Simulation summary

We ran r²SCAN on cesium hydrosulfide in P21/m, No. 11 (+0.5% (010) biaxial strain) and found that its volume is 31.3 Å³ per atom.
When CaMg2Sb2 in P-3m1, No. 164 (+1% (0001) biaxial strain) is calculated with GGA-PBEsol, the volume is 28.2 Å³ per atom. Experiment gives unstrained CaMg2Sb2 (P-3m1) a volume of 28.51 Å³/atom (diffraction).
When ZnHg3S4 in R3m is calculated with Stillinger-Weber (force field), the volume is 23.7 Å³ per atom.
We ran GGA-PBEsol on Ti2IrNiCu2Al2 in P-4m2, No. 115 and found that its volume is 13.3 Å³ per atom.
We ran LDA on MgAu2SiSSe3 in Cm, No. 8 and found that its volume is 22.2 Å³ per atom.
When CsKPtC2 in P3m1, No. 156 is calculated with HSE, the volume is 27.2 Å³ per atom.
We ran WC on Li2Ba2ZrS5 in C2/m, No. 12 (-1% (001) biaxial strain) and found that its volume is 22.6 Å³ per atom.
We ran AM05 on MgZn2S3 in Imm2 and found that its volume is 20.5 Å³ per atom.
We ran GGA-PBEsol on hexagonal diamond silicon (uniaxially strained by +1% along [0001]) and found that its volume is 20.2 Å³ per atom. Experiment gives unstrained Si (Fd-3m) a volume of 20.02 Å³/atom (diffraction).
We ran r²SCAN on InGaAlBAs4 in I-4, No. 82 and found that its volume is 21.4 Å³ per atom.
We ran HSE on Y2Ni2GeSi in P-6m2, No. 187 and found that its volume is 17.8 Å³ per atom.
We ran SCAN+rVV10 on TeBr3 in Cm, No. 8 (at p = 0.5 GPa) and found that its volume is 32.6 Å³ per atom.
When SnPb2SSeTe in Amm2, No. 38 is calculated with r²SCAN, the volume is 30.1 Å³ per atom.
We ran r²SCAN on Cd2HgS2Te in P3m1 and found that its volume is 28.6 Å³ per atom.
When GeSi7 in P-4m2, No. 115 is calculated with r²SCAN, the volume is 20.4 Å³ per atom.
When VSeBr in P21/m, No. 11 is calculated with rVV10, the volume is 23.5 Å³ per atom.
When Si6CSn2Ge3 in C2 is calculated with BEEF-vdW, the volume is 21.3 Å³ per atom.
When ZnGa2SiAs4 in I-42m, No. 121 (-2% (100) biaxial strain) is calculated with GGA-PBEsol, the volume is 21.5 Å³ per atom.
We ran HSE on Sr2Sn4Sb3As in Cm and found that its volume is 31.4 Å³ per atom.
When V2Al3 in C2/m, No. 12 is calculated with GGA-PBEsol, the volume is 14.2 Å³ per atom.
When Rb2HfCl4Br2 in I4/m, No. 87 is calculated with PET-OMat-S+D3(BJ) (machine-learned potential), the volume is 30.7 Å³ per atom.
We ran HSE12s on MgSbAs in I212121, No. 24 and found that its volume is 27.2 Å³ per atom.
When SnGe in P-6m2, No. 187 (uniaxially strained by -1.5% along [0001]) is calculated with r²SCAN, the volume is 28.5 Å³ per atom.
We ran LDA on AlB3P4 in R3m, No. 160 and found that its volume is 13.2 Å³ per atom.
We ran GGA-PBEsol on CsRbK4Te2H2 in I4/mmm, No. 139 and found that its volume is 32.3 Å³ per atom.
When LaZrSi in P4/nmm, No. 129 is calculated with GGA-PBEsol, the volume is 23.9 Å³ per atom.
When A15 V3Sn (+1% (001) biaxial strain) is calculated with MS1, the volume is 15.3 Å³ per atom. When unstrained V3Sn (Pm-3n) is measured, the volume is 15.35 Å³/atom (diffraction).
When KIn4I5 in I4/m, No. 87 is calculated with r²SCAN, the volume is 43.0 Å³ per atom.
We ran GGA-PBEsol on B2 PdAl and found that its volume is 14.1 Å³ per atom.
We ran GGA-PBEsol on Y3AlN in Pm-3m, No. 221 and found that its volume is 21.1 Å³ per atom.
We ran r²SCAN on KBa2O6I in Fm-3m, No. 225 and found that its volume is 16.1 Å³ per atom.
When NaPbH in P21/m, No. 11 is calculated with r²SCAN, the volume is 22.8 Å³ per atom.